Computed values

Calculations on GeSe (I4/m) with r2SCAN+rVV10 yield a volume of 27.9 Å³/atom. Experimentally, GeSe (Pnma) has a volume of 22.57 Å³/atom (diffraction).